DFT results

[B3LYP] As2 K3 S8 Sm1 [No. 15]: volume = 30.9 Å³/atom; vs lab value: volume = 27.49 Å³/atom (220 K, diffraction)
[r²SCAN] Na2Ti3O7 [P21/m]: volume = 12.2 Å³/atom; vs lab value: volume = 12.16 Å³/atom (diffraction)
[PBEsol] SrMgF4 [P21]: volume = 13.2 Å³/atom; vs lab value: volume = 13.20 Å³/atom (150 K, diffraction)
[PBE] B11 ZrAg [P4/nmm]: volume = 20.3 Å³/atom; vs lab value: volume = 19.85 Å³/atom (diffraction)
[PBE] TaCl3 [C2/m]: volume = 27.5 Å³/atom; vs lab value: TaCl3 (Fd-3m): volume = 41.17 Å³/atom (diffraction)
[BEEF-vdW] chromium monosilicide (CrSi) [No. 198]: volume = 12.1 Å³/atom; vs lab value: volume = 12.33 Å³/atom (diffraction)
[HSE06] Cr3Si-type triniobium aluminide: volume = 17.2 Å³/atom
[B3LYP] bismuth telluride chloride (BiTeCl) [No. 186]: volume = 41.6 Å³/atom
[r2SCANh] BaZnP2O7 [P-1]: volume = 13.1 Å³/atom; vs lab value: volume = 13.01 Å³/atom (diffraction)
[rev-vdW-DF2] orthoferrite SmFeO3 [Pnma]: volume = 11.6 Å³/atom; vs lab value: volume = 11.63 Å³/atom (diffraction)
[optB88-vdW] 2H-tin(IV) sulfide: volume = 23.5 Å³/atom
[PBE] Ba3Zr2S7 [P42/mnm]: volume = 27.1 Å³/atom; vs lab value: volume = 26.32 Å³/atom (153 K, diffraction)
[BLYP] BGO (Bi₄Ge₃O₁₂) [No. 220]: volume = 16.9 Å³/atom; vs lab value: volume = 15.34 Å³/atom (diffraction)
[r2SCAN+D3] Bi2 O6 Sr1 [No. 162]: volume = 15.8 Å³/atom; vs lab value: volume = 15.77 Å³/atom (diffraction)
[AM05] tetragonal strontium dicarbide [No. 139]: volume = 18.8 Å³/atom; vs lab value: volume = 19.09 Å³/atom (diffraction)
[vdW-DF2] bcc barium metal: volume = 64.2 Å³/atom; vs lab value: volume = 63.44 Å³/atom (300 K, diffraction)
[vdW-DF3-opt2] NbRh3 [Pm-3m]: volume = 14.5 Å³/atom; vs lab value: volume = 14.43 Å³/atom (diffraction)
[PBE] hexagonal praseodymium sesquioxide: volume = 16.3 Å³/atom; vs lab value: Pr2O3 (P321): volume = 15.40 Å³/atom (diffraction)
[LDA] Cs2MgSn3Se8 [P212121]: volume = 30.6 Å³/atom; vs lab value: volume = 33.29 Å³/atom (293 K, diffraction)
[rVV10] niobium pentabromide (NbBr₅) [No. 2]: volume = 30.9 Å³/atom; vs lab value: volume = 30.28 Å³/atom (215 K, diffraction)
[RPBE] ordoñezite (zinc antimonate): volume = 12.1 Å³/atom; vs lab value: volume = 11.19 Å³/atom (diffraction)
[r2SCAN+rVV10] AuCu3-type LuPd₃: volume = 16.4 Å³/atom; vs lab value: volume = 16.35 Å³/atom (diffraction)
[r2SCAN0] ytterbium hexaboride (YbB₆) [No. 221]: volume = 10.0 Å³/atom
[rev-vdW-DF2] CsCl-type nickel titanium: volume = 13.3 Å³/atom; vs lab value: TiNi (P21/m): volume = 13.64 Å³/atom (diffraction)